Crystal & Symmetry & System & Theory & Remark & Result & experiment \\
\hline
La$_{12}$Y$_{11}$ScO$_{24}$(O$_2$)$_{12}$ & Cm & - & r2SCAN & - & atomic volume 14.1 Å³/atom & - \\
Ag8Cd15Al8RhO32 & I-4 & - & HSE06 & - & theoretical E$_{gap}$ 1.11 eV & - \\
CaAl2Si2-type BaCd2As2 & P-3m1 & - & HSE06 with spin-orbit coupling & - & theoretical E$_{gap}$ 0.81 eV & band gap = 0.73 eV (powder, photoluminescence) \\
VMo$_2$O$_6$ & P4$_2$/mnm & - & r²SCAN+rVV10 & - & net magnetic moment μ 0.00 μB per atom & - \\
SrAl2O4 & P21 & - & HSE06 & - & smallest vertical energy difference, up to 5 eV, between the electron band and the next band near the conduction band edge in HSE06 2.03 eV & - \\
Cs$_2$MnO$_4$ & Pnma & - & r²SCAN+U & the magnetic order is undecided & net magnetic moment μ 0.14 μB per atom & - \\
Ni3IrSi2 & Pmc21 & - & r2SCAN & - & bulk elastic modulus 239 GPa & - \\
SrPd$_6$HgBi$_4$(100) surface & P-1 & - & r2SCAN & - & γ$_{surf}$ 0.62 J m⁻² & - \\
Ba$_3$Mg$_2$Bi$_4$(401) surface & C2/m & - & r²SCAN+rVV10 & - & γ$_{surf}$ 0.57 J m⁻² & - \\
Sc3Fe7B2 & R-3m & (0001) surface & r2SCAN & - & r²SCAN ΔE$_{ads}$(F) -2.59 eV & - \\
antiperovskite Co$_3$AlC(310) surface & - & - & r2SCAN & - & γ$_{surf}$ 2.31 J m⁻² & - \\
La$_3$LuSe$_6$ & Pnnm & - & r2SCAN & - & shear modulus G 32 GPa; modulus of elasticity 81 GPa & - \\
Ca$_7$MnV$_8$O$_{16}$ & C2 & - & HSE06 & - & theoretical E$_{gap}$ 3.06 eV & - \\
Ir$_2$MnSi & I4/mmm & - & r2SCAN & - & mean E$_{vac}$ for a set of vacancies 0.59 eV & - \\
PtGe$_2$(001) surface & Pnnm & - & RPBE & - & γ$_{surf}$ 0.75 J m⁻² & - \\
Sc$_2$SnTe$_4$ & Pnma & - & r²SCAN+rVV10 & - & bulk elastic modulus 43 GPa & - \\